compound & space group & system & functional & remark & result & lab value \\
\hline
FePb$_2$TaO$_6$ & Pmma, orthorhombic & - & PBEsol+U & not the ground state & net spin moment 0.50 μB/atom & - \\
InGa$_2$N$_3$ & Imm2, orthorhombic & - & PET-OMat-S (machine-learned potential) & - & E$_{form}$ -0.30 eV atom⁻¹ & - \\
Nb3Mo3CuAl & R3 & +3.6% shear strain between [11-20] and [0001] & GGA-PBEsol & - & average DOS within approximately ±0.2 eV of the Fermi level 1.022 states/eV per atom; E(ε) − E(0) 6.467 meV/atom; stress in shear 3.719 GPa & - \\
Ru4Ge3Si & R3 & +2% biaxial strain in the (0001) plane & GW (G₀W₀@PBE) & doubtful: the k-points may have missed a band edge, or a crossing of bands & theoretical bandgap 0.25 eV & - \\
Co$_5$Pt$_2$Cu & P3m1, trigonal & (0001) biaxial strain, ε = +1.5% & PET-OMat-S (machine-learned potential) & - & average volume per atom 12.7 Å^3/atom & - \\
ordered In$_2$S$_{1.5}$Te$_{1.5}$ & C2/m, monoclinic & - & r2SCAN+rVV10 & - & a-axis lattice constant 19.98 Å; cell length b 3.965 Å; lattice parameter c 7.062 Å; mass density 5.599 g/cm3; ⟨d$_{NN}$⟩ 2.667 Å; conventional unit cell angle β 95.91 deg & - \\
GeS$_2$ & I$\bar{4}$2d, tetragonal & [110] axis strained by +3%, remaining dimensions unchanged & GGA-PBE & - & theoretical bandgap 2.56 eV & unstrained GeS2 (amorphous): optical gap = 3.15 eV \\
Ni$_2$BiGaO$_5$ & Cmcm, orthorhombic & - & PBE+U & - & net spin moment 0.00 μB/atom & - \\
rock-salt GeSe & Fm-3m & at 2 GPa & TPSS & - & average volume per atom 21.2 Å^3/atom & GeSe (Pnma) at ambient pressure: volume = 22.57 Å³/atom (diffraction) \\
NaInI$_4$ & P3m1, trigonal & - & r2SCAN+D4 & - & theoretical bandgap 0.00 eV & - \\
Al2NP & R3m & +1.5% biaxial strain in the (0001) plane & GGA-PBEsol & - & average volume per atom 15.3 Å^3/atom & - \\
HfSiO4 & Cmmm & - & DFT-LDA & - & ε(0) 20.7 & HfSiO4 (amorphous): static permittivity = 15 \\
V$_2$S$_5$ & Cmmm, orthorhombic & at 1.5 GPa & MACE-MPA-0 (machine-learned potential) & - & average volume per atom 21.0 Å^3/atom & - \\
BiSbSe2Te & R3m & - & PET-OMAD-S+D3(BJ) (machine-learned potential) & without LO-TO splitting & highest optical phonon frequency at Γ 183 1/cm & highest zone-centre phonon = 186.6 cm⁻¹ (5 K, polarised Raman scattering) \\
α-cristobalite SiO$_2$ & P4$_1$2$_1$2, tetragonal & - & r2SCAN+rVV10 & - & theoretical bandgap 6.00 eV & SiO2 (phase not stated): band gap = 9.0 eV (300 K) \\
KLaZrNbO$_6$ & F$\bar{4}$3m, cubic & at 2.5 GPa & GGA-PBEsol & - & average DOS within approximately ±0.2 eV of the Fermi level 0.237 states/eV per atom & - \\